With rSCAN, we obtain for Ir$_{4}$SiGe$_{3}$ (Pm, #6) (in the Ni$_{4}$SiGe$_{3}$ lattice) a density of electronic states g(E) within roughly 0.2 eV on either side of the Fermi level of 0.475 states/eV per atom.
With DFT-r2SCAN, we obtain for Hf$_{3}$TiN$_{4}$ (Cmmm, #65) (-1% (100) biaxial strain) a lattice parameter a of 6.335 angstrom, a length of lattice vector b of 8.827 angstrom, a lattice parameter c of 3.127 angstrom, a theoretical density of 12.14 g cm⁻³, a nearest-neighbor distance averaged over all atoms of 2.204 angstrom and a minimum first-shell coordination distance d$_{min}$ of Hf of 2.207 angstrom.
Calculations on HfSSe (R3m) (+2.4% uniaxial strain along [1-100], other dimensions held) with DFT (LDA) (remark: doubtful: the gap is so narrow that the bands may be crossed or inverted) yield a computed energy gap of 0.06 eV.
With PET-OMat-S (machine-learned potential), we obtain for TiSi (Cmmm, #65) (+1% (100) biaxial strain) a ΔE vs. the undeformed cell of 1.445 meV per atom and an average of the two in-plane principal stresses (tension taken as positive) of 1.645 GPa.
With MACE-MPA-0 (machine-learned potential), we obtain for Tl$_{2}$CdSe$_{2}$O$_{6}$ (R-3m, #166) a Voigt–Reuss–Hill shear modulus of 13.33 GPa, a modulus of elasticity (Hill average) of 36.66 GPa, a second-order elastic constant C$_{11}$ of 83.46 GPa, a second-order elastic constant C$_{12}$ of 46.39 GPa, a second-order elastic constant C$_{13}$ of 30.93 GPa and a second-order elastic constant C$_{33}$ of 64.22 GPa.
With DFT (LDA), we obtain for MoPtS$_{4}$ (P-6m2, #187) a density of electronic states g(E) within roughly 0.2 eV on either side of the Fermi level of 0.546 states/eV per atom.
Calculations on MoReS$_{2}$Se$_{2}$ (P-6m2, #187) with DFT-PBE (remark: doubtful: it includes the strain energy of another functional's geometry) yield an E$_{f}$ of -0.47 eV per atom.
In experiments on Nb (Im-3m), the plasma energy is 7.21 eV (from infrared Drude fit, optical) and the product of resistivity and mean free path is 3.7 10⁻¹⁶ Ω m² (the empirical constant of Goodman and Kuhn). With DFT-PBEsol, we obtain for Nb (Im-3m) a density of electronic states g(E) within roughly 0.2 eV on either side of the Fermi level of 1.492 states/eV per atom, a Fermi-surface average of v$_{F}$ of 5.690 10⁵ m/s, a free-carrier plasma energy averaged over all directions of 9.428 eV and a ρ$_{0λ}$ averaged over transport directions of 3.843 10⁻¹⁶ Ω m².
With DFT-PBEsol, we obtain for CoNiSi$_{4}$ (Fd-3m, #227) (remark: doubtful: it includes the strain energy of another functional's geometry) a ΔE relative to the R-3m configuration of -0.027 meV per atom.
With DFT-PBEsol, we obtain for Ag$_{2}$Ga$_{3}$Al$_{3}$ (P-4m2, #115) an E$_{f}$ of 0.03 eV per atom.
With PET-OMat-S (machine-learned potential), we obtain for Fe$_{3}$Al$_{3}$Se$_{4}$O$_{4}$ (R3m, #160) a cell volume per atom of 15.5 Å³ per atom.
With DFT-PBEsol, we obtain for tetragonal Hf2SrBaO6 (P4/mmm) (+1.6% uniaxial strain along [100]) a ΔE vs. the undeformed cell of 3.334 meV per atom and a uniaxial stress σ (positive in tension) of 4.843 GPa.
With RPBE, we obtain for RbYCr$_{2}$O$_{6}$ (P4/mmm, #123) (uniaxial [100] strain of -1.2%) (remark: doubtful: it includes the strain energy of another functional's geometry) a ΔE vs. the undeformed cell of 2.612 meV per atom.
With GFN1-xTB (tight binding), we obtain for AlB$_{3}$N$_{4}$ (Imm2, #44) (pressure: 1.5 GPa) an effective mass of electrons of 0.92 m_e.
With PBE+D3(BJ), we obtain for Sn$_{4}$GeSi$_{3}$ (Pm, #6) a density of electronic states g(E) within roughly 0.2 eV on either side of the Fermi level of 0.077 states/eV per atom.
Calculations on tetragonal GeO$_{2}$ (+1% (001) biaxial strain) with PBE+D3(BJ)-ATM yield an effective mass of electrons of 0.22 m_e.
With r2SCAN+D3(BJ), we obtain for InGaSSe (R3m, #160) (uniaxial [11-20] strain of +3%) a strain averaged over the two transverse directions of -0.841 %.
Experiment gives Ba2PbO4 (I4/mmm) a volume of 17.44 Å³/atom (diffraction). Calculations on Ruddlesden-Popper Ba2PbO4 (I4/mmm) with PW91 yield a cell volume per atom of 18.6 Å³ per atom.
Calculations on Na$_{3}$BrI$_{2}$ (P-3m1, #164) with PBE0@PBE yield a computed E$_{g}$ (direct) of 5.043 eV.
With DFT-PBEsol, we obtain for Ge$_{3}$Si$_{2}$ (R-3m, #166) (+2.4% (0001) biaxial strain) a cell volume per atom of 22.4 Å³ per atom.
Calculations on NbWS$_{2}$Te$_{2}$ (P3m1, #156) with PBE+D3(BJ) yield a cell volume per atom of 21.4 Å³ per atom.
In the lab, unstrained RbF (Fm-3m) shows a band gap of 10.4 eV. With DFT (LDA), we obtain for RbF (Fm-3m) (-1% uniaxial strain along [110]) a computed energy gap of 5.68 eV.
With DFT (LDA), we obtain for SiC (P-6m2, #187) (remark: doubtful: it includes the strain energy of another functional's geometry) a total-energy difference E − E_R3m of 1274 meV per atom.
Calculations on FePtPdNi (Pmmm, #47) (+1.5% (010) biaxial strain) with WC yield a cell volume per atom of 13.4 Å³ per atom.